Simulation summary

CoICl (Cc) by r²SCAN+rVV10 -> E_f -0.62 eV/atom
Hf3BiN (Cmcm, #63), non-spin-polarized by r2SCAN -> bulk modulus B 109 GPa
Hg3Au2S4 (C222) by r²SCAN+rVV10 -> volumetric mass density 8.41 g/cm³, E_compound − E_competing phases 99 meV/atom, cohesion energy 2.55 eV/atom, Fermi-level density of states 0.04 per eV per atom
KPt4As (Cmcm, #63) by r2SCAN -> E_f -0.24 eV/atom
ZrCuGe2 (P4/nmm, #129) by r²SCAN+rVV10 -> net spin moment 0.00 Bohr magnetons per atom
MgIn2S4 (magnesium thioindate) (Fd-3m, #227) by r²SCAN+rVV10 -> volumetric mass density 4.07 g/cm³, E_compound − E_competing phases -18 meV/atom, cohesion energy 3.83 eV/atom [experiment: density 4.132 g/cm³ (spinel, X-ray density)]
Li2PtSb2 (I41/amd, #141) by r²SCAN+rVV10 -> volumetric mass density 7.72 g/cm³, E_compound − E_competing phases 47 meV/atom, cohesion energy 3.60 eV/atom, Fermi-level density of states 0.15 per eV per atom
manganosite (manganous oxide), double counting: following, kelvin: 600 by PBEsol+DMFT at 600 K, paramagnetic -> PM-phase electronic gap within DMFT 3.0 eV, DMFT long-time local moment along one axis in the paramagnetic state, maximum over sites 4.8 μB, maximum root-mean-square z component of the instantaneous local moment in DMFT 4.86 μB [experiment: MnO (Fm-3m): band gap 3.6 eV (298 K)]
LiBH4 (lithium tetrahydridoborate) (Cc, #9) by r2SCAN -> E_f -0.35 eV/atom [experiment: LiBH4 (orthorhombic, Pnma): formation enthalpy -191 kJ/mol]
Mg2InSbTe2 (P3m1, #156) by r2SCAN -> E_f -0.75 eV/atom
Rb2AgIrCl6 (Fm-3m, #225) by r²SCAN+rVV10 -> volumetric mass density 4.55 g/cm³, E_compound − E_competing phases 0 meV/atom, cohesion energy 3.42 eV/atom
Mn2FeO6 (P1, #1) by r²SCAN+U -> volumetric mass density 5.15 g/cm³
Hg3ICl (I4mm, #107) by r2SCAN -> r2SCAN electronic dielectric constant 5.93
LuSF (Pnma, #62) by PBE -> mean atomic volume 19.0 Å^3/atom [experiment: LuSF (R-3m): volume 18.72 Å³/atom (diffraction)]
MgFe2O4 (magnesium ferrite) (R3m, #160) by PBE -> volumetric mass density 4.39 g/cm³, E_compound − E_competing phases 63 meV/atom, cohesion energy 5.05 eV/atom, Fermi-level density of states 0.09 per eV per atom [experiment: MgFe2O4 (spinel, Fd-3m): density 4.52 g/cm³ (X-ray density)]
LiVF3 (R3c) by r2SCAN -> calculated minimum direct band gap 2.18 eV